[GW (G₀W₀@PBE)] half-Heusler HfPtGe [F-43m]: theoretical bandgap = 1.48 eV
[PBEsol] alpha-LiH2N, under an applied pressure of 6 GPa (remark: without LO-TO splitting): maximum zone-center phonon frequency (no LO-TO splitting) = 3394 1/cm [expt.: LiH2N (tetragonal lithium amide, I-4) at ambient pressure: highest zone-centre phonon = 3324 cm⁻¹ (powder, Raman microscopy)]
[r2SCAN] FeCoNi [P3m1], on the lattice of FeCoPd: net magnetization = 1.85 Bohr magnetons per atom [expt.: unstrained Fe0.333Co0.333Ni0.333 (alloy, Fm-3m): saturation moment per atom = 1.702 μB (5 K, SQUID magnetometry)]
[PET-OMAD-S (machine-learned potential)] InGaO3 [R3c], +1.8% shear, axes [1-100] and [11-20]: E_strain = 0.937 meV atom⁻¹, τ = 1.455 GPa
[revTPSS] Al3B5As8 [Pm] (remark: doubtful: it includes the strain energy of another functional's geometry): heat of formation = 0.13 eV atom⁻¹
[PBEsol] Ga4P2AsSb [R3m]: density ρ = 4.904 g cm⁻³, avg. NN distance rNN = 2.405 angstrom, unit-cell parameter a = 4.006 angstrom, c lattice constant = 39.30 angstrom, average nearest-neighbor distance at the 4-coordinate Ga site = 2.457 angstrom
[MACE-MPA-0 (machine-learned potential)] ordered Sc0.5Al0.5N [Imma]: heat of formation = -1.50 eV atom⁻¹
[MACE-MPA-0 (machine-learned potential)] Ti3CN2 [P-3m1], +1.6% biaxial strain in the (0001) plane: E_strain = 8.533 meV atom⁻¹, mean biaxial stress (tension positive) = 8.563 GPa